First-principles data

Be2C in Fm-3m | optB86b-vdW | volume: 6.8 Å3/atom; vs experiment: volume 6.77 Å³/atom (diffraction)
zinc-blende CdSe in F-43m, -0.8% uniaxial strain along [001] | MACE-MPA-0 (machine-learned potential) | volume: 30.3 Å3/atom; vs experiment: unstrained CdSe (P63mc): volume 28.05 Å³/atom (diffraction)
zincblende lithium iodide in F$\bar{4}$3m | PET-OMAD-S (machine-learned potential) | volume: 31.7 Å3/atom; vs experiment: LiI (Fm-3m): volume 27.00 Å³/atom (diffraction)
antifluorite Li2Te in Fm-3m, at 1.5 GPa | PBEsol | volume: 21.3 Å3/atom; vs experiment: Li2Te (Fm-3m) at ambient pressure: volume 22.93 Å³/atom (diffraction)